Computed values

## paraelectric barium monoaluminate, ε_[1-100] = +0.75%, uniaxial
r2SCAN results
volume: 14.9 Å^3/atom
experiment: unstrained BaAl2O4 (P6322): volume = 14.82 Å³/atom (diffraction)

## Y3Ru2Ni (P4/mmm)
LDA results
remark: doubtful
density of states within about 0.2 eV of the Fermi energy: 0.411 states/eV per atom

## Sc2RuNi (P4/mmm), 10 GPa
HSE06 results
calculated electronic band gap: 0.00 eV

## In2Al5As4Sb3 (R3m)
SCAN+rVV10 results
remark: doubtful: it includes the strain energy of another functional's geometry
heat of formation: -0.31 eV atom⁻¹

## SnPb2O4 (P1)
HSE06 results
remark: doubtful: it includes the strain energy of another functional's geometry
mixing enthalpy with respect to P21/c Sn3O4 and P21/c Pb3O4: -58.13 meV/atom

## ordered AgAlS0.5Se1.5 (C2), ε_[100] = +2.4%, uniaxial
OFR2 results
strain energy Es: 1.748 meV/atom
longitudinal stress in uniaxial tension (+) or compression (−): 1.069 GPa

## ordered PdSi0.75Ge0.25 (Pm)
HSE06 results
calculated electronic band gap: 0.00 eV

## NiAs-type niobium monosulfide, atoms initially in the NiAs-type arrangement
r2SCAN results
bulk resistivity × MFP, basal plane: 7.521 10⁻¹⁶ Ω m²
product of resistivity and electron mean free path along the c direction: 8.729 10⁻¹⁶ Ω m²